Computed values

Q: What does DFT (PBEsol) give for trigonal BeCaSSe (P3m1)?
A: The formation energy from the elements is -1.05 eV atom⁻¹.

Q: What does r2SCAN+rVV10 give for hexagonal WMo2Se2Te4 (P-6m2) (biaxial ε∥ = -1.5%, (0001) plane)?
A: The strain component in the direction normal to (0001) is 0.634 %.

Q: What does hybrid DFT (HSE06) give for tetragonal Hf4SnPbAs6 (I-42m) (biaxial ε∥ = -0.8%, (100) plane) (remark: doubtful)?
A: The DOS within ~0.4 eV of EF is 0.342 states/eV per atom.

Q: What does DFT (PBEsol) give for LiScC (F-43m) (-1% uniaxial strain along [111])?
A: The cell volume per atom is 12.1 Å^3/atom.

Q: What does r2SCANh give for rhombohedral HgZnSSe (R3m) (biaxial ε∥ = -0.5%, (0001) plane)?
A: The calculated Eg (direct) is 0.661 eV, the strain energy per atom is 0.387 meV atom⁻¹ and the avg. in-plane stress (+ = tension) is -0.514 GPa.

Task: estimate the hybrid DFT (HSE06) result for monoclinic MgNa2SnSSe3 (Cm).
Answer: formation energy from the elements -1.00 eV atom⁻¹

Task: estimate the hybrid DFT (HSE06) result for chalcopyrite ZnSnN2 (I-42d).
Answer: calculated bandgap 1.18 eV

Q: What does HSEsol give for GaAl3N4 (P3m1)?
A: The calculated bandgap is 4.67 eV.
In the lab, Al0.75Ga0.25N (alloy, wurtzite, P63mc) shows a band gap of 5.25 eV (film, 300 K, deep-UV photoluminescence).

Q: What does WC give for K2NaLiZn2S4 (C222)?
A: The cell volume per atom is 21.0 Å^3/atom.

Q: What does WC give for zinc blende SiGe (biaxial ε∥ = +2.4%, (111) plane)?
A: The calculated bandgap is 0.16 eV.
In experiments on Si0.5Ge0.5 (alloy, amorphous), the optical gap is 1.45 eV (film, hydrogenated a-Si,Ge:H, about 50 at.% Ge, glow discharge, Tauc plot).

Task: estimate the HSEsol result for monoclinic Ca2In3GaTe8 (Pm) (remark: without LO-TO splitting).
Answer: maximum zone-center phonon frequency (no LO-TO splitting) 225 1/cm

Q: What does DFT (PBEsol) give for orthorhombic RbNaTiO3 (Cmcm)?
A: The formation energy from the elements is -2.49 eV atom⁻¹.

Q: What does HSE12 give for triclinic ZnGaAlSeTe3 (P1) (in the unit cell of ZnInAlSeTe3)?
A: The lowest optical-branch frequency at the BZ center (negative for an imaginary mode) is 64.73 1/cm.

Task: estimate the SOGGA result for trigonal La2Au (P-3m1) (in the unit cell of La2Ir).
Answer: DOS within ~0.2 eV of EF 1.571 states/eV per atom, direction-averaged Drude plasma frequency 3.201 eV, c-axis Drude plasma frequency 3.180 eV, resistivity–mean free path product in the basal plane 15.05 10⁻¹⁶ Ω m² and c-axis resistivity–mean free path product 14.80 10⁻¹⁶ Ω m²

Q: What does hybrid DFT (HSE06) give for monoclinic Fr6H2BrCl3 (Cm)?
A: The enthalpy of mixing ΔH_mix from the P-3m1 end members Fr3HCl2 and Fr3HBr2 is 1.304 meV atom⁻¹.

Q: What does DFT (PBEsol) give for tetragonal BeHgSn2As4 (I-42m)?
A: The cell volume per atom is 24.7 Å^3/atom.

Q: What does PET-OMAD-S (machine-learned potential) give for orthorhombic MgHfAg4 (Cmmm)?
A: The highest Γ-point phonon frequency of the simulation cell is 235.8 1/cm.

Task: estimate the SevenNet-l3i5 (machine-learned potential) result for orthorhombic HfAgPtPd (Pmmm) (remark: doubtful: it relaxed to a cell whose proportions differ from the given one's by over 8%).
Answer: bulk modulus K 167 GPa

Q: What does SevenNet-l3i5 (machine-learned potential) give for tetragonal Cs2Sr2PBi (P4mm)?
A: The bulk modulus K is 17 GPa.

Q: What does r2SCAN+D3(BJ) give for rhombohedral ZnHfF6 (R-3)?
A: The εs is 7.3.

Task: estimate the DFT (LDA) result for monoclinic Ca2O2Br2Cl (Cm).
Answer: calculated bandgap 0.00 eV

Task: estimate the PBE0-1/3+SOC result for orthorhombic K2PtSe2 (Cmc21) (in the unit cell of K2PtS2).
Answer: calculated Eg (direct) 3.876 eV

Task: estimate the HSEsol result for cubic TiTaNbRh (F-43m) (in the unit cell of TiTaMoRh).
Answer: DOS within ~0.2 eV of EF 0.788 states/eV per atom

Task: estimate the hybrid DFT (HSE06) result for monoclinic MgHgTeSe (Cm).
Answer: average distance between Se and its 4 nearest neighbours 2.639 Å and average distance between Te and its 4 nearest neighbours 2.807 Å

Q: What does r2SCAN+D3(BJ)-ATM give for cubic spinel Zn2GeO4?
A: The εs is 11.7.
As measured, Zn2GeO4 (R-3) has a static permittivity of 7.02 (polycrystal, infrared dispersion analysis).

Q: What does DFT (PBEsol) give for tetragonal SrAg2Se2 (I4/mmm)?
A: The G_VRH is 19.59 GPa, the Young's modulus (Voigt–Reuss–Hill average) is 53.11 GPa, the single-crystal elastic constant C11 is 102.1 GPa, the single-crystal elastic constant C12 is 38.36 GPa and the single-crystal elastic constant C13 is 40.86 GPa.

Task: estimate the PET-OMAD-S (machine-learned potential) result for hexagonal TaTi2AlB8 (P6/mmm).
Answer: cell volume per atom 8.5 Å^3/atom

Q: What does DFT (r2SCAN) give for monoclinic SrZrP2O8 (C2/m)?
A: The mean clamped-ion dielectric constant is 2.900 and the static refractive index n(0) averaged over directions is 1.703.

Task: estimate the Stillinger-Weber (force field) result for orthorhombic Cd2Hg2ZnSe5 (Imm2).
Answer: bulk modulus K 55 GPa

Q: What does PET-OMat-S (machine-learned potential) give for tetragonal Ti2CuIn (P4/mmm)?
A: The bulk modulus K is 100 GPa.

Task: estimate the r2SCAN+SOC result for rhombohedral Sb3Te2 (R-3m).
Answer: DOS within ~0.2 eV of EF 0.540 states/eV per atom

Q: What does DFT (r2SCAN) give for tetragonal Mo4N3 (I4/mmm) (in the unit cell of Nb4N3) (remark: without LO-TO splitting)?
A: The maximum zone-center phonon frequency (no LO-TO splitting) is 518 1/cm.